Computed values

Compound, Space group, System, Functional, Remark, top zone-centre optical mode [cm^-1], experiment
Mn3Ga, Fm-3m, -, MACE-MPA-0 (machine-learned potential), not the ground state; without LO-TO splitting, 224, -
cubic Al₂CoRh, Fm3̄m, -, DFT (r2SCAN), without LO-TO splitting, 354, -
tetragonal BiTi₂, I4/mmm, -, DFT (LDA), without LO-TO splitting, 285, -
tetragonal ordered Mg₀.₂₅Zn₀.₇₅S, P4̄m2, -, DFT-PBEsol, without LO-TO splitting, 399, -
wurtzite indium phosphide, -, -2.4% axial strain along [112̄0] at fixed cross-section, Vashishta (force field), without LO-TO splitting, 368, "unstrained InP (zinc blende, F-43m): highest zone-centre phonon = 302 cm⁻¹ (confocal micro-Raman)"
tetragonal SnCd₄Se₅, I4/mmm, -2% strain applied along the [110] axis, PET-MAD-S 1.6 (machine-learned potential), without LO-TO splitting, 162, -
tetragonal Ga₂AlPAs₂, I4̄m2, -, GFN1-xTB (tight binding), without LO-TO splitting, 352, -
hexagonal AlHf₂, P6̄2m, -, DFT-PBEsol, without LO-TO splitting, 324, -
hexagonal BiInAu, P6₃mc, -, PET-OMat-S (machine-learned potential), without LO-TO splitting, 116, -
tetragonal Ga₂Fe₂YC, P4/mmm, "ε_biax = +3% in the (001) plane, all other strains zero", DFT (r2SCAN), without LO-TO splitting, 418, -
tetragonal Co₂ZrCa, P4/mmm, -, HSE12, doubtful; without LO-TO splitting, 198, -
rhombohedral ordered In₀.₈Al₀.₂P₀.₂Sb₀.₈, R3m, -, DFT (r2SCAN), without LO-TO splitting, 330, -
TaPt, P4/nmm, -3% biaxial strain in the (100) plane, EAM (force field), without LO-TO splitting, 146, -
rhombohedral ordered MgSe₀.₅Te₀.₅, R3̄m, +1% strain applied along the [11̄00] axis, hybrid DFT (HSE06), without LO-TO splitting, 306, -
trigonal Sn₃Hf₂S₁₀, P3̄m1, -, rVV10, without LO-TO splitting, 337, -
CuPt-ordered In₀.₅Al₀.₅P, R3m, under biaxial strain of -3% in the (0001) plane, DFT (r2SCAN), without LO-TO splitting, 435, -
ScPtP, P-6m2, -, hybrid DFT (HSE06), without LO-TO splitting, 362, -
orthorhombic AlYBa₂O₅, Imma, lattice parameters set to Ba₂InAlO₅ values, DFT-PBEsol, without LO-TO splitting, 805, -
cubic AuBa₂P, Fm3̄m, -, DFT (LDA), without LO-TO splitting, 152, -
YB6, Pm-3m, -, PET-OMat-S (machine-learned potential), without LO-TO splitting, 1337, -
rhombohedral lanthanum gallate, -, under biaxial strain of +2.4% in the (0001) plane, DFT-PBEsol, without LO-TO splitting, 651, -
cubic LuBa₂AsO₆, Fm3̄m, -, DFT (r2SCAN), without LO-TO splitting, 745, -
monoclinic ordered HfPtZn₀.₅Hg₀.₅, C2/m, under biaxial strain of -0.8% in the (001) plane, DFT-PBEsol, without LO-TO splitting, 202, -
cubic Ni₃RuSi₈, Pm3̄m, -, MACE-MPA-0 (machine-learned potential), without LO-TO splitting, 385, -
orthorhombic Pd₅Hf, Cmmm, -, DFT-PBEsol, without LO-TO splitting, 207, -
cubic AgPt₇, Fm3̄m, -, DFT (r2SCAN), without LO-TO splitting, 212, -
tetragonal silver aluminum telluride, P4̄m2, -, DFT-PBEsol, without LO-TO splitting, 336, -
GaAl4P2As3, Imm2, -, DFT (r2SCAN), without LO-TO splitting, 450, -
monoclinic Ti₂SnS₆, C2/m, -, r2SCAN+rVV10, without LO-TO splitting, 385, -
InGa3As2Sb2, Amm2, at 2 GPa, PET-OMAD-S (machine-learned potential), without LO-TO splitting, 240, -
trigonal SrLaKF₆, P3, -, DFT (r2SCAN), doubtful; without LO-TO splitting, 403, -
orthorhombic NbAg₃Se₂Te₂, Cmm2, -, SevenNet-0 (machine-learned potential), without LO-TO splitting, 275, -